Calculated properties

* ordered CdSe₀.₅Te₀.₅ [No. 160], +1.5% (0001) biaxial strain: DFT (PBE) strain component in the direction normal to (0001) -1.177 %
* ordered Mg₀.₅Zn₀.₅O [No. 166], -1% (0001) biaxial strain: HSE06@PBE calculated Eg^dir 5.231 eV [lab value: Mg0.5Zn0.5O (alloy, P63mc): band gap 4.5 eV (film)]
* B-phase vanadium(IV) oxide, sheared by +3.6% between the [010] and [001] axes: PET-OMat-S (machine-learned potential) strain energy Es 1.996 meV per atom, shearing stress 1.711 GPa
* MnMo₃P₄ [No. 187], 7.5 GPa: DFT (PBEsol) cell volume per atom 13.1 Å³ per atom
* Hf₅Si₃ [No. 193], in the Nb₅Si₃ lattice: WC DOS within ~0.4 eV of EF 0.433 states/eV per atom
* Li₂IrCd [No. 216]: DFT (r2SCAN) lowest zone-centre optic mode frequency (negative when imaginary) 137.2 cm^-1
* GeBiSb₃Te₇ [No. 156], +2% (0001) biaxial strain: HSE06@PBE (remark: doubtful: the step to a band edge, which was taken from another method's bands, may not hold here) calculated Eg^dir 0.257 eV
* ordered In₀.₇₅Ga₀.₂₅P [No. 215], -2% [110] uniaxial strain: MACE-MPA-0+D3(BJ) (machine-learned potential) (remark: without LO-TO splitting) highest optical phonon frequency at Γ 333 cm^-1